r2SCAN+rVV10 gives Sc2Hg2O (space group Fd-3m, No. 227) a ρ_calc of 8.62 g/cm³, an E_compound − E_competing phases of 96 meV/atom, an E_coh of 4.06 eV atom⁻¹ and a Fermi-level density of states of 0.52 per eV per atom.
r2SCAN with independent particles and G0W0's gap, where absorption reaches 1 per μm gives boron oxyfluoride (space group Pca21, No. 29) (gap: G0W0, wavelength: 308, thickness: 500) (remark: 0.65 eV above the gap) an absorption onset (α = 1 μm⁻¹) of 14.03 eV.
r2SCAN+U predicts that HfW3O8 (space group P3m1) has a bulk elastic modulus of 214 GPa.
DFT (r2SCAN) predicts that Sr6Tl2Ga9Al6Ge31 (space group R32, No. 155) has an average volume per atom of 23.1 A^3/atom.
As measured, FePd3 (Pm-3m) has a formation enthalpy of -63.99 kJ/mol (high-temperature direct synthesis calorimetry). DFT (r2SCAN) predicts that FePd3 (space group R-3m) has a heat of formation of -0.15 eV atom⁻¹.
DFT (r2SCAN) gives Pb3BiNiNb3O13 (space group Cc) a ρ_calc of 7.71 g/cm³, an E_compound − E_competing phases of 24 meV/atom and an E_coh of 5.53 eV atom⁻¹.
DFT (r2SCAN) gives the (100) surface of CuAu-ordered InGaP2 (space group P-4m2) a specific surface energy of 0.78 J/m².
r2SCAN's bands fitted to HSE06's (with spin-orbit coupling) predicts that Te8S (space group C2) (temperature: 300, bands: hse06, carriers: holes, doping: 19) has an Eg of the adopted band structure in HSE06 with spin-orbit interaction of 0.60 eV.
r2SCAN+rVV10 predicts that LuInN2 (space group R-3m, No. 166) (temperature: 300) has a c-axis phonon thermal conductivity κph at room temperature (Boltzmann transport equation, r²SCAN meta-GGA) of 13.43 W m⁻¹ K⁻¹.
r2SCAN+U gives LaMnGeO5 (space group Pbam, No. 55) a magnetic moment of 0.00 μB per atom.
DFT (r2SCAN) gives Ga4Si3O12 (space group I-42d, No. 122) (temperature: 300) a c-axis phonon thermal conductivity κph at room temperature (Boltzmann transport equation, r²SCAN meta-GGA) of 7.99 W m⁻¹ K⁻¹.
r2SCANh, of the electrons alone, at long wavelengths predicts that barium gallate (space group P-31m, No. 162) has a birefringence of 0.037 and a refractive index n of 1.768.
DFT (r2SCAN) gives the (01-1) surface of K4ZnSeS2 (space group P-1, No. 2) a specific surface energy of 0.23 J/m².
r2SCAN+rVV10 with independent particles and HSE06's gap gives Lu2CdS4 (space group Fd-3m) (gap: HSE06, wavelength: 400, thickness: 500) a spread of the absorption onset energy E_onset between polarisations of 0.00 eV, a linear absorption coefficient at a wavelength of 400 nm of 0.90 per μm, a photovoltaic efficiency limit for an absorber thickness of 500 nm of 11.8 % and an ε∞ (IPA) of 5.61.
r2SCAN+D4 gives Pt4AsTe2 (space group R3m, No. 160) a magnetic moment of 0.00 μB per atom.
harmonic phonons in HSE06 (as a correction to r2SCAN's) gives cadmium germanium phosphide chalcopyrite a first moment of the normalized HSE06 phonon DOS of 226 cm^-1, a zero-point vibrational energy calculated with HSE06 of 42.0 meV/atom, a lowest HSE06 phonon frequency among modes that double the primitive cell (negative if imaginary) of 57 cm^-1 and a phonon ω_max (HSE06) of 404 cm^-1.